DFT results

## Sb4TeSe3Cl4 in P3m1
PET-OMAD-S+D3(BJ) (machine-learned potential) results
shear modulus (Hill average): 14.71 GPa
Young's modulus (Hill average): 37.99 GPa
elastic constant C11: 61.43 GPa
elastic constant C12: 20.25 GPa
elastic constant C13: 20.26 GPa
elastic constant C33: 36.95 GPa

## magnesium orthogermanate in I-42d, tetragonal
MACE-MPA-0 (machine-learned potential) results
shear modulus (Hill average): 39.39 GPa
Young's modulus (Hill average): 103.9 GPa
elastic constant C11: 123.6 GPa
elastic constant C12: 84.99 GPa
elastic constant C13: 76.51 GPa
elastic constant C33: 135.3 GPa
lab value: Mg2GeO4 (spinel, Fd-3m): shear modulus = 110 GPa (single crystal, 298 K)

## MgTaPd2 in Cmmm, orthorhombic
PET-MAD-S 1.6 (machine-learned potential) results
shear modulus (Hill average): 47.91 GPa
Young's modulus (Hill average): 128.3 GPa
Poisson's ratio (Hill average): 0.339
longitudinal speed of sound in a polycrystal: 4.249 km/s
transverse speed of sound in a polycrystal: 2.098 km/s
elastic Debye temperature: 278.6 K

## InBPAs in Pmn2_1, orthorhombic
PBEsol results
shear modulus (Hill average): 55.43 GPa
Young's modulus (Hill average): 137.9 GPa
Poisson's ratio (Hill average): 0.244
Vickers hardness (empirical estimate): 8.370 GPa
longitudinal speed of sound in a polycrystal: 5.639 km/s
transverse speed of sound in a polycrystal: 3.281 km/s

## Na2LaYSe4 in P2/m, monoclinic
PET-MAD-S 1.6 (machine-learned potential) results
shear modulus (Hill average): 25.33 GPa
Young's modulus (Hill average): 62.02 GPa
Poisson's ratio (Hill average): 0.224
longitudinal speed of sound in a polycrystal: 3.959 km/s
transverse speed of sound in a polycrystal: 2.361 km/s
elastic Debye temperature: 259.6 K

## IrPd4Zn5 in P4/mmm
PET-MAD-S 1.6 (machine-learned potential) results
shear modulus (Hill average): 44.03 GPa
Young's modulus (Hill average): 120.0 GPa
elastic constant C11: 164.9 GPa
elastic constant C12: 144.6 GPa
elastic constant C13: 128.0 GPa
elastic constant C33: 177.3 GPa

## Ba3OS2 in P-3m1, P3m1 order with 17% unlike pairs
SevenNet-l3i5 (machine-learned potential) results
shear modulus (Hill average): 21.40 GPa
Young's modulus (Hill average): 55.52 GPa
elastic constant C11: 67.61 GPa
elastic constant C12: 35.04 GPa
elastic constant C13: 32.69 GPa
elastic constant C33: 74.63 GPa

## SrAgAs in P6_3/mmc, hexagonal
PBEsol results
shear modulus (Hill average): 35.00 GPa
Young's modulus (Hill average): 87.00 GPa
energy relative to the P-6m2 structure: -44.61 meV/atom
Poisson's ratio (Hill average): 0.243
longitudinal speed of sound in a polycrystal: 4.071 km/s
transverse speed of sound in a polycrystal: 2.373 km/s

## CaSrP2Te3Se3 in P1, triclinic
PET-MAD-S 1.6+D3(BJ) (machine-learned potential) results
shear modulus (Hill average): 9.14 GPa
Young's modulus (Hill average): 24.42 GPa
Poisson's ratio (Hill average): 0.335

## Ru11Si5 in Pm-3m
r2SCAN results
remark: doubtful: the cell is unstable against strain in DFT
shear modulus (Hill average): 67.13 GPa
Young's modulus (Hill average): 186.2 GPa
elastic constant C11: 312.0 GPa
elastic constant C12: 257.0 GPa
elastic constant C44: 120.1 GPa
Poisson's ratio (Hill average): 0.387

## TlNiF3 in Pm-3m, cubic, using the TlPdF3 cell parameters
MACE-MPA-0 (machine-learned potential) results
shear modulus (Hill average): 19.85 GPa
Young's modulus (Hill average): 49.34 GPa
elastic constant C11: 45.10 GPa
elastic constant C12: 25.39 GPa
elastic constant C44: 31.62 GPa
Poisson's ratio (Hill average): 0.243

## KIrSe2 in R-3m, rhombohedral
MACE-MPA-0 (machine-learned potential) results
shear modulus (Hill average): 30.55 GPa
Young's modulus (Hill average): 78.67 GPa
elastic constant C11: 132.1 GPa
elastic constant C12: 45.40 GPa
elastic constant C13: 33.83 GPa
elastic constant C33: 82.53 GPa

## Ga7AlTe8 in P3m1
rVV10 results
shear modulus (Hill average): 14.95 GPa
Young's modulus (Hill average): 37.69 GPa
elastic constant C11: 66.29 GPa
elastic constant C12: 19.65 GPa
elastic constant C13: 11.47 GPa
elastic constant C33: 33.60 GPa

## V6CrGe in P3, trigonal
PET-OMat-S (machine-learned potential) results
shear modulus (Hill average): 77.97 GPa
Young's modulus (Hill average): 205.2 GPa
highest zone-centre vibration of the computed cell: 314.9 cm⁻¹
energy relative to the Pm-3 order: -23.36 meV/atom
Poisson's ratio (Hill average): 0.316
longitudinal speed of sound in a polycrystal: 6.555 km/s

## WRuNiSi3 in R3m, rhombohedral
PET-OMat-S (machine-learned potential) results
shear modulus (Hill average): 42.13 GPa
Young's modulus (Hill average): 116.6 GPa
elastic constant C11: 197.0 GPa
elastic constant C12: 124.1 GPa
elastic constant C13: 169.2 GPa
elastic constant C33: 264.4 GPa

## Ti6Ga2O in Fm-3m, cubic
MACE-MPA-0 (machine-learned potential) results
shear modulus (Hill average): 46.28 GPa
Young's modulus (Hill average): 126.1 GPa
elastic constant C11: 170.2 GPa
elastic constant C12: 143.7 GPa
elastic constant C44: 99.42 GPa
Poisson's ratio (Hill average): 0.362

## bismuth oxyfluoride in R-3m, rhombohedral
MACE-MPA-0 (machine-learned potential) results
shear modulus (Hill average): 28.34 GPa
Young's modulus (Hill average): 71.99 GPa
elastic constant C11: 122.1 GPa
elastic constant C12: 49.78 GPa
elastic constant C13: 32.19 GPa
elastic constant C33: 51.04 GPa

## MgAg2SiS2Se2 in C2, monoclinic
PBEsol results
shear modulus (Hill average): 16.12 GPa
Young's modulus (Hill average): 44.42 GPa
Poisson's ratio (Hill average): 0.378
longitudinal speed of sound in a polycrystal: 4.282 km/s
transverse speed of sound in a polycrystal: 1.897 km/s

## Pt3Co3Ni4 in P3m1, trigonal
EAM (force field) results
shear modulus (Hill average): 58.73 GPa
Young's modulus (Hill average): 159.4 GPa
elastic constant C11: 263.0 GPa
elastic constant C12: 165.1 GPa
elastic constant C13: 132.7 GPa
elastic constant C33: 288.6 GPa

## Ir7Ga in Fm-3m
PBEsol results
shear modulus (Hill average): 191.0 GPa
Young's modulus (Hill average): 484.9 GPa
elastic constant C11: 540.2 GPa
elastic constant C12: 255.2 GPa
elastic constant C44: 232.4 GPa
Poisson's ratio (Hill average): 0.269

## RhNi5Cu4 in P4/mmm
PET-OMat-S (machine-learned potential) results
shear modulus (Hill average): 75.13 GPa
Young's modulus (Hill average): 198.2 GPa
elastic constant C11: 297.1 GPa
elastic constant C12: 97.80 GPa
elastic constant C13: 158.9 GPa
elastic constant C33: 217.1 GPa

## LaMgPS in R-3m
PET-MAD-S 1.6 (machine-learned potential) results
shear modulus (Hill average): 26.11 GPa
Young's modulus (Hill average): 67.85 GPa
elastic constant C11: 90.81 GPa
elastic constant C12: 46.42 GPa
elastic constant C13: 39.79 GPa
elastic constant C33: 76.95 GPa

## HfTi2GeO8 in Cmmm, orthorhombic
r2SCAN results
shear modulus (Hill average): 122.2 GPa
Young's modulus (Hill average): 312.6 GPa
Poisson's ratio (Hill average): 0.279
longitudinal speed of sound in a polycrystal: 8.038 km/s
transverse speed of sound in a polycrystal: 4.452 km/s

## WCrIr6 in P4/mmm, tetragonal
MACE-MPA-0 (machine-learned potential) results
shear modulus (Hill average): 234.4 GPa
Young's modulus (Hill average): 575.8 GPa
elastic constant C11: 689.8 GPa
elastic constant C12: 150.8 GPa
elastic constant C13: 221.5 GPa
elastic constant C33: 612.2 GPa

## La9Co2Sn3 in P-3m1, trigonal
PET-OMat-S (machine-learned potential) results
shear modulus (Hill average): 20.15 GPa
Young's modulus (Hill average): 51.57 GPa
elastic constant C11: 67.69 GPa
elastic constant C12: 26.20 GPa
elastic constant C13: 23.07 GPa
elastic constant C33: 70.65 GPa

## Ag5Ni3 in P2/m
MACE-MPA-0 (machine-learned potential) results
shear modulus (Hill average): 35.27 GPa
Young's modulus (Hill average): 95.23 GPa
Poisson's ratio (Hill average): 0.350
longitudinal speed of sound in a polycrystal: 3.978 km/s
transverse speed of sound in a polycrystal: 1.911 km/s
elastic Debye temperature: 257.2 K

## Zr6IrCo in I4/mmm, tetragonal
MACE-MPA-0 (machine-learned potential) results
shear modulus (Hill average): 36.27 GPa
Young's modulus (Hill average): 98.97 GPa
elastic constant C11: 152.8 GPa
elastic constant C12: 107.1 GPa
elastic constant C13: 105.0 GPa
elastic constant C33: 153.5 GPa

## CaNbVO6 in P-1, triclinic, P-1-ordered, unlike-pair fraction 67%
MACE-MPA-0 (machine-learned potential) results
shear modulus (Hill average): 45.58 GPa
Young's modulus (Hill average): 115.8 GPa
highest zone-centre vibration of the computed cell: 862.8 cm⁻¹
energy relative to the Cm order: -6.515 meV/atom
Poisson's ratio (Hill average): 0.270
longitudinal speed of sound in a polycrystal: 6.167 km/s

## Ta5Al3 in I4/mcm
PET-MAD-S 1.6 (machine-learned potential) results
shear modulus (Hill average): 82.57 GPa
Young's modulus (Hill average): 213.1 GPa
elastic constant C11: 327.8 GPa
elastic constant C12: 95.47 GPa
elastic constant C13: 94.13 GPa
elastic constant C33: 303.6 GPa

## LuCoPb in P6_3/mmc, hexagonal
PET-OMat-S (machine-learned potential) results
shear modulus (Hill average): 15.89 GPa
Young's modulus (Hill average): 44.87 GPa
Poisson's ratio (Hill average): 0.412

## V6Ga2C in P4/mmm, tetragonal
PET-OMat-S (machine-learned potential) results
shear modulus (Hill average): 64.62 GPa
Young's modulus (Hill average): 172.7 GPa
elastic constant C11: 266.5 GPa
elastic constant C12: 122.1 GPa
elastic constant C13: 139.3 GPa
elastic constant C33: 246.0 GPa

## magnesium titanate in Cmcm, orthorhombic, using the MgSiO3 cell parameters
rigid-ion Morse (force field) results
shear modulus (Hill average): 111.8 GPa
Young's modulus (Hill average): 301.6 GPa
Poisson's ratio (Hill average): 0.348
longitudinal speed of sound in a polycrystal: 10.23 km/s
transverse speed of sound in a polycrystal: 4.937 km/s
elastic Debye temperature: 803.4 K
lab value: unstrained MgTiO3 (R-3): Debye temperature = 687 K (from elastic constants, from the density and sound velocities measured by Liebermann); unstrained MgTiO3 (ilmenite structure, R-3): longitudinal speed of sound = 8.38 km/s (polycrystal), transverse speed of sound = 4.49 km/s (polycrystal)